Computed values

IrNiSi2 (space group Pmc21) / PET-OMat-S (machine-learned potential) / mean atomic volume 13.3 Å³ per atom
LiZn (space group No. 65) / PW91 / mean atomic volume 14.7 Å³ per atom [experiment: LiZn (Fd-3m): volume = 15.14 Å³/atom (diffraction)]